{"compound": "rutile (titanium dioxide)", "experiment": "volume = 10.39 Å³/atom (diffraction)", "method": "PET-OMAD-S (machine-learned potential)", "V/N [Å3/atom]": 10}
{"compound": "K2InBiI5Br", "space_group": "No. 1", "method": "r2SCAN meta-GGA", "V/N [Å3/atom]": 46}
{"compound": "hexagonal lanthanum oxide", "system": "-1.5% uniaxial deformation along [11-20]", "experiment": "unstrained La2O3 (Ia-3): volume = 18.62 Å³/atom (diffraction)", "method": "GGA-PBEsol", "V/N [Å3/atom]": 16}
{"compound": "WPt2", "space_group": "Immm", "method": "r²SCAN+SOC", "V/N [Å3/atom]": 15}